Simulation summary

Cd4Zn2SeSTe4 [C2]; Stillinger-Weber (force field); G_Hill: 23.33 GPa; Hill-averaged Young's modulus: 60.76 GPa; frequency of the highest optical mode at Γ in the computed cell: 385.7 1/cm; mixing energy relative to Cd2ZnSTe2 and Cd2ZnSeTe2 in the Imm2 structure: -0.108 meV/atom; Poisson's ratio (Voigt–Reuss–Hill average): 0.302; vL (polycrystal): 3.810 km/s
Mg3CdZn4O8 [R-3m]; SevenNet-l3i5 (machine-learned potential); G_Hill: 55.07 GPa; Hill-averaged Young's modulus: 148.2 GPa; elastic modulus C11: 250.6 GPa; elastic modulus C12: 125.5 GPa; elastic modulus C13: 106.5 GPa; elastic modulus C33: 257.6 GPa
BiSbSTe2 [R3m]; MACE-MPA-0+D3(BJ) (machine-learned potential); G_Hill: 18.48 GPa; Hill-averaged Young's modulus: 48.66 GPa; elastic modulus C11: 74.99 GPa; elastic modulus C12: 29.37 GPa; elastic modulus C13: 34.70 GPa; elastic modulus C33: 53.30 GPa
cubic GeTe [Fm-3m]; PET-MAD-S 1.6 (machine-learned potential); G_Hill: 37.46 GPa; Hill-averaged Young's modulus: 89.64 GPa; elastic modulus C11: 147.1 GPa; elastic modulus C12: 0.29 GPa; elastic modulus C44: 23.03 GPa; vs observed: GeTe (R3m): shear modulus = 23.4 GPa (ultrasonic pulse-echo time of flight); GeTe (rhombohedral, R3m): Young's modulus = 58.5 GPa (ceramic, 300 K, derived from ultrasonic sound velocities)
MgZnO2 [P4/mmm]; r²SCAN; G_Hill: 103.0 GPa; Hill-averaged Young's modulus: 259.3 GPa; mixing energy relative to MgO and ZnO in the Fm-3m structure: -4.572 meV/atom; Poisson's ratio (Voigt–Reuss–Hill average): 0.259; vL (polycrystal): 7.727 km/s; vt (polycrystal): 4.406 km/s
CoNiB [Fmmm]; SevenNet-l3i5 (machine-learned potential); G_Hill: 95.88 GPa; Hill-averaged Young's modulus: 254.4 GPa
zinc-blende Si0.5Ge0.5; revPBE; G_Hill: 57.92 GPa; Hill-averaged Young's modulus: 138.1 GPa; elastic modulus C11: 132.4 GPa; elastic modulus C12: 45.84 GPa; elastic modulus C44: 70.38 GPa; Poisson's ratio (Voigt–Reuss–Hill average): 0.192
FeRu [P4/mmm]; PET-OMat-S (machine-learned potential); G_Hill: 131.5 GPa; Hill-averaged Young's modulus: 287.7 GPa; ΔH_mix from the Fm-3m end members Ru and Fe: 51.89 meV/atom; Poisson's ratio (Voigt–Reuss–Hill average): 0.094; vL (polycrystal): 5.247 km/s; vt (polycrystal): 3.512 km/s
Ti2PBr [P-6m2]; PBE; G_Hill: 60.62 GPa; Hill-averaged Young's modulus: 148.8 GPa; elastic modulus C11: 153.7 GPa; elastic modulus C12: 62.31 GPa; elastic modulus C13: 51.93 GPa; elastic modulus C33: 178.6 GPa
ThCoPb [P-62m]; PET-OMat-S (machine-learned potential); G_Hill: 38.42 GPa; Hill-averaged Young's modulus: 102.6 GPa; elastic modulus C11: 143.5 GPa; elastic modulus C12: 77.71 GPa; elastic modulus C13: 85.44 GPa; elastic modulus C33: 146.7 GPa
Hf3CN2 [P2/m]; MACE-MPA-0 (machine-learned potential); G_Hill: 178.7 GPa; Hill-averaged Young's modulus: 444.9 GPa; Poisson's ratio (Voigt–Reuss–Hill average): 0.245
MnFe2Ni3 [P2/m]; PET-OMat-S (machine-learned potential); G_Hill: 66.98 GPa; Hill-averaged Young's modulus: 169.2 GPa; Poisson's ratio (Voigt–Reuss–Hill average): 0.263; vL (polycrystal): 5.008 km/s; vt (polycrystal): 2.839 km/s; Debye temperature from elastic constants: 417.4 K
Sc2InCu3O6 [C2/m]; MACE-MPA-0+D3(BJ) (machine-learned potential); G_Hill: 37.45 GPa; Hill-averaged Young's modulus: 102.8 GPa; frequency of the highest optical mode at Γ in the computed cell: 653.0 1/cm; mixing energy relative to ScCuO2 and InCuO2 in the R-3m structure: 26.55 meV/atom; Poisson's ratio (Voigt–Reuss–Hill average): 0.373; vL (polycrystal): 5.998 km/s
CoCu [P-6m2]; MACE-MPA-0 (machine-learned potential); G_Hill: 59.22 GPa; Hill-averaged Young's modulus: 158.4 GPa; elastic modulus C11: 278.5 GPa; elastic modulus C12: 175.1 GPa; elastic modulus C13: 74.31 GPa; elastic modulus C33: 273.1 GPa
niobium mononitride (NbN) [I41md]; PBE; G_Hill: 231.9 GPa; Hill-averaged Young's modulus: 558.0 GPa; elastic modulus C11: 686.3 GPa; elastic modulus C12: 142.8 GPa; elastic modulus C13: 139.5 GPa; elastic modulus C33: 608.1 GPa; vs observed: NbN (hexagonal epsilon, P63/mmc): shear modulus = 201 GPa (ceramic, 300 K, ultrasonic measurements); NbN (hexagonal): Young's modulus = 480 GPa
AlNbO4 [Pbcn]; MACE-MPA-0 (machine-learned potential); G_Hill: 91.40 GPa; Hill-averaged Young's modulus: 239.2 GPa; Poisson's ratio (Voigt–Reuss–Hill average): 0.308; vL (polycrystal): 8.236 km/s; vt (polycrystal): 4.335 km/s; Debye temperature from elastic constants: 659.8 K